Calculations on Sn2GaLiO6 (R3) with SevenNet-0+D3(BJ) (machine-learned potential) yield a lowest optical phonon at the zone centre (negative if imaginary) of 144.4 cm⁻¹.
With DFT-r2SCAN, we obtain for Ga2CuLiSe4 (I-4) (-0.75% uniaxial strain parallel to [110]) a lowest optical phonon at the zone centre (negative if imaginary) of 68.39 cm⁻¹, a mean electronic relative permittivity of 7.118 and a long-wavelength refractive index (mean over directions) of 2.668.
Calculations on CrMn2Ni (Fm-3m) (+3.6% biaxial strain in the (001) plane, other dimensions held) with optPBE-vdW (remark: doubtful) yield a lowest optical phonon at the zone centre (negative if imaginary) of 177.9 cm⁻¹.
Calculations on ZnMg3Ge2O8 (P-3m1) with PET-OMat-S+D3(BJ) (machine-learned potential) yield a lowest optical phonon at the zone centre (negative if imaginary) of 104.5 cm⁻¹, a mean lattice thermal conductivity at 300 K of 4.002 W/(m K), a lattice thermal conductivity across the c axis at 300 K of 3.180 W/(m K), a lattice thermal conductivity along the c axis at 300 K of 5.646 W/(m K) and a mean lattice thermal conductivity at 300 K with a single isotope of each element of 4.095 W/(m K).
With AM05, we obtain for chalcopyrite silver aluminium sulfide a lowest optical phonon at the zone centre (negative if imaginary) of 37.76 cm⁻¹, a mean electronic relative permittivity of 5.969, a long-wavelength refractive index (mean over directions) of 2.443 and a birefringence (extraordinary less ordinary index) of -0.065. In the lab, it shows a refractive index of 2.3 (chalcopyrite).
With DFT-HSE06, we obtain for Mo2VHf2 (R-3m) a lowest optical phonon at the zone centre (negative if imaginary) of 114.4 cm⁻¹.
Calculations on BiAgLi2Cl6 (R3) with DFT-r2SCAN yield a lowest optical phonon at the zone centre (negative if imaginary) of 47.28 cm⁻¹, a mean electronic relative permittivity of 3.728, a long-wavelength refractive index (mean over directions) of 1.931 and a birefringence (extraordinary less ordinary index) of -0.024.
Calculations on GaCu2CaGe (I4mm) with DFT-PBEsol yield a lowest optical phonon at the zone centre (negative if imaginary) of 45.98 cm⁻¹, a resistivity from phonons at 300 K (in the basal plane) of 22.59 μΩ cm, a resistivity from phonons at 300 K (along c) of 14.37 μΩ cm, an electron-phonon coupling constant λ of 0.601 and an electrons' mean free path at 300 K of 5.981 nm.
Calculations on TiZn6O8 (Fm-3m) (under uniaxial strain of +1.5% in the [111] direction, other dimensions fixed) with DFT-PBEsol yield a lowest optical phonon at the zone centre (negative if imaginary) of 49.25 cm⁻¹, a mean electronic relative permittivity of 5.382, a long-wavelength refractive index (mean over directions) of 2.320 and a birefringence (extraordinary less ordinary index) of 0.012.
Calculations on SnRh5 (Cmmm) with PET-OMAD-S (machine-learned potential) yield a lowest optical phonon at the zone centre (negative if imaginary) of 121.6 cm⁻¹.
With PET-MAD-S 1.6 (machine-learned potential), we obtain for In5P2Sb3 (R3m) a lowest optical phonon at the zone centre (negative if imaginary) of 27.11 cm⁻¹, a mean lattice thermal conductivity at 300 K of 10.34 W/(m K), a lattice thermal conductivity across the c axis at 300 K of 11.22 W/(m K), a lattice thermal conductivity along the c axis at 300 K of 8.584 W/(m K) and a mean lattice thermal conductivity at 300 K with a single isotope of each element of 10.39 W/(m K).
With DFT-r2SCAN, we obtain for Sc2S3 (R-3c) a lowest optical phonon at the zone centre (negative if imaginary) of 122.0 cm⁻¹, a mean electronic relative permittivity of 7.419, a long-wavelength refractive index (mean over directions) of 2.724 and a birefringence (extraordinary less ordinary index) of 0.021.
Calculations on Au2Pt4MnMgN2 (I4/mmm) (fixed MgMnNi4Au2N2 cell) with DFT-PBEsol yield a lowest optical phonon at the zone centre (negative if imaginary) of -93.58 cm⁻¹.
With DFT-r2SCAN, we obtain for MgCu2SiS4 (Pmn21) (-3.6% biaxial strain in the (010) plane, other dimensions held) a lowest optical phonon at the zone centre (negative if imaginary) of 52.23 cm⁻¹, a mean electronic relative permittivity of 6.179 and a long-wavelength refractive index (mean over directions) of 2.486.
With DFT-PBEsol, we obtain for Cr2Tl (I4/mmm) a lowest optical phonon at the zone centre (negative if imaginary) of 125.7 cm⁻¹.
With DFT-r2SCAN, we obtain for In6PSb5 (C222) (at 1 GPa) a lowest optical phonon at the zone centre (negative if imaginary) of 38.71 cm⁻¹.
With DFT (LDA), we obtain for Ga2TeS (R3m) a lowest optical phonon at the zone centre (negative if imaginary) of 73.58 cm⁻¹.
Calculations on NaNiO2 (P21/c) (+1.5% shear strain between [100] and [010]) with DFT-PBEsol yield a lowest optical phonon at the zone centre (negative if imaginary) of 137.9 cm⁻¹.
With PET-OMAD-S (machine-learned potential), we obtain for Ruddlesden-Popper Sr2TiO4 (I4/mmm) (+0.5% biaxial strain in the (110) plane) a lowest optical phonon at the zone centre (negative if imaginary) of 110.2 cm⁻¹, a mean lattice thermal conductivity at 300 K of 4.851 W/(m K), a lattice thermal conductivity across the c axis at 300 K of 5.566 W/(m K), a lattice thermal conductivity along the c axis at 300 K of 3.421 W/(m K) and a mean lattice thermal conductivity at 300 K with a single isotope of each element of 4.864 W/(m K). Experiment gives Sr2TiO4 (I4/mmm) a thermal conductivity of 2.9 W/(m K) (film, 200 nm, along c, 295 K, time-domain thermoreflectance).
With MACE-MPA-0 (machine-learned potential), we obtain for ZnRuNb (P6_3/mmc) a lowest optical phonon at the zone centre (negative if imaginary) of -79.09 cm⁻¹.
Calculations on Al4InSb3As2 (R3m) with SevenNet-0 (machine-learned potential) yield a lowest optical phonon at the zone centre (negative if imaginary) of 33.16 cm⁻¹.
Calculations on InSc7N8 (P4/mmm) with PET-OMAD-S (machine-learned potential) yield a lowest optical phonon at the zone centre (negative if imaginary) of 87.30 cm⁻¹.
Calculations on Hf3NiN (Cmcm) with PET-OMat-S (machine-learned potential) yield a lowest optical phonon at the zone centre (negative if imaginary) of 74.42 cm⁻¹.
With PET-OMat-S (machine-learned potential), we obtain for AlCd2CuSe4 (I-42m) a lowest optical phonon at the zone centre (negative if imaginary) of 49.24 cm⁻¹, a mean lattice thermal conductivity at 300 K of 3.069 W/(m K), a lattice thermal conductivity across the c axis at 300 K of 3.082 W/(m K), a lattice thermal conductivity along the c axis at 300 K of 3.042 W/(m K) and a mean lattice thermal conductivity at 300 K with a single isotope of each element of 3.092 W/(m K).
Calculations on As4S5 (tetraarsenic pentasulfide) (P2_1/m) (at 4 GPa) with HSE06+D3(BJ) yield a lowest optical phonon at the zone centre (negative if imaginary) of 38.13 cm⁻¹.
With PET-MAD-S 1.6 (machine-learned potential), we obtain for D022 Pd3Nb (I4/mmm) (under +5.4% shear between [110] and [001]) a lowest optical phonon at the zone centre (negative if imaginary) of 134.0 cm⁻¹.
Calculations on Ni3PtSi2 (P4mm) with MACE-MPA-0 (machine-learned potential) yield a lowest optical phonon at the zone centre (negative if imaginary) of 86.96 cm⁻¹.
Calculations on Ir2Ti2Eu (I4/mmm) with PET-OMat-S (machine-learned potential) yield a lowest optical phonon at the zone centre (negative if imaginary) of 86.53 cm⁻¹.
With DFT-PBEsol, we obtain for ZnBaOTe (P3m1) a lowest optical phonon at the zone centre (negative if imaginary) of 67.07 cm⁻¹, a mean electronic relative permittivity of 6.477, a mean lattice thermal conductivity at 300 K of 3.058 W/(m K), a lattice thermal conductivity across the c axis at 300 K of 3.543 W/(m K), a lattice thermal conductivity along the c axis at 300 K of 2.089 W/(m K) and a mean lattice thermal conductivity at 300 K with a single isotope of each element of 3.083 W/(m K).
With DFT-PBEsol, we obtain for La3P2Te (Immm) a lowest optical phonon at the zone centre (negative if imaginary) of 70.00 cm⁻¹.
With DFT-PBEsol, we obtain for chalcopyrite CdSnP2 (I-42d) (+4.5% shear strain between [110] and [001]) a lowest optical phonon at the zone centre (negative if imaginary) of 55.84 cm⁻¹.
Calculations on NaICl2 (C2/c) with MACE-MPA-0 (machine-learned potential) yield a lowest optical phonon at the zone centre (negative if imaginary) of 34.53 cm⁻¹.